{"formula": "CuAu-type CuInS2", "xc": "BEEF-vdW", "lowest optical phonon at the zone centre (negative if imaginary) [cm⁻¹]": 63.82}
{"formula": "hexagonal-diamond Ge", "case": "+4.5% shear strain between [0001] and [11-20]", "xc": "MACE-MPA-0+D3(BJ) (machine-learned potential)", "remark": "without LO-TO splitting", "highest zone-center phonon [cm-1]": 285, "experimental value": "unstrained Ge (4-layer polytype, P63/mmc): highest zone-centre phonon 299 cm⁻¹ (powder, Raman)"}
{"formula": "Ge2Sn2S3Se", "sg": "R3m", "xc": "rev-vdW-DF2", "remark": "without LO-TO splitting", "highest zone-center phonon [cm-1]": 242}
{"formula": "KInCl3", "sg": "R3", "case": "+0.5% biaxial strain in the (0001) plane", "xc": "HSEsol", "theoretical band gap [eV]": 2.97}
{"formula": "Cu3Ti-type Cu3Sn", "case": "+1.6% biaxial strain in the (001) plane", "xc": "HSE06", "density of states within about 0.2 eV of the Fermi level [states/eV per atom]": 0.195, "energy relative to the unstrained cell [meV/atom]": 2.697, "mean in-plane stress, positive in tension [GPa]": 1.984}
{"formula": "HfMoVN3", "sg": "Imm2", "xc": "r2SCAN", "theoretical band gap [eV]": 0.00}
{"formula": "CaSO4", "sg": "Pmn2_1", "xc": "LDA", "volume [Å³/atom]": 12.1, "experimental value": "CaSO4 (Cmcm): volume 12.72 Å³/atom (diffraction)"}
{"formula": "CsCuC2", "sg": "P42/mmc", "case": "+0.75% uniaxial strain along [110]", "xc": "PET-OMAD-S (machine-learned potential)", "volume [Å³/atom]": 27.2}